orthorhombic GeO₂ (germanium dioxide) [Ima2], uniaxial strain ε = +1% along [100] by PET-OMat-S (machine-learned potential) -> strain-induced change in total energy 0.266 meV/atom, axial stress under uniaxial loading (tensile positive) 0.443 GPa
monoclinic ZrTiSe₃S₃ [Pm] by rVV10 -> ΔHf -1.07 eV/atom
MoPd3Se8 [R-3] by SevenNet-l3i5 (machine-learned potential) -> mean atomic volume 20.3 Å^3/atom
Hf3TiC2N2 [Pmm2] by PBEsol -> Debye temperature from elastic wave velocities 599.5 K
orthorhombic SnS (tin monosulfide) [Pnma] by PBEsol -> mean atomic volume 23.4 Å^3/atom; vs measured: volume 24.54 Å³/atom (diffraction)
2H-gallium arsenide by HSE06 -> calculated Eg^dir 1.376 eV; vs measured: GaAs (cubic, F-43m): band gap 1.4 eV (298 K)
AlInGa2As3Sb [Amm2], +4.5% biaxial strain in the (001) plane by PBEsol -> frequency of the lowest Γ-point optical mode (negative values denote imaginary frequencies) 33.18 cm-1
orthorhombic AlGaN₂ [Pmn2₁] by LDA -> calculated Eg^dir 3.052 eV
Ga4Al2As3P3 [P3m1] by r²SCAN -> ΔHf -0.53 eV/atom
KNbO3 [Amm2], +2.4% biaxial strain in the (001) plane by DD-RSH-CAM -> calculated Eg^dir 5.305 eV
rhombohedral In₃GaO₆ [R3] by PBE0 -> mean atomic volume 11.8 Å^3/atom
orthorhombic LaPtGa₂Al [Imm2] by PBEsol (remark: without LO-TO splitting) -> highest phonon wavenumber at q = 0 (without LO–TO splitting) 327 cm-1
rhombohedral CaAl₂Sb₂ [R3̄m], using the CaAl₂As₂ cell parameters by vdW-DF3-opt2 -> DOS within ~0.2 eV of EF 0.054 states/eV per atom
rhombohedral BaPdAgCd [R3m], using the BaPdAgIn cell parameters by LDA+SOC -> DOS within ~0.2 eV of EF 0.460 states/eV per atom, average vF 5.779 10⁵ m/s
orthorhombic Sc₃NiCu₂ [Cmmm], biaxially strained by -3% in the (001) plane by PET-OMat-S (machine-learned potential) -> mean atomic volume 16.3 Å^3/atom
tetragonal ScKTe₂ [P4̄2₁m] by HSE06 -> calculated VBM–CBM gap 1.48 eV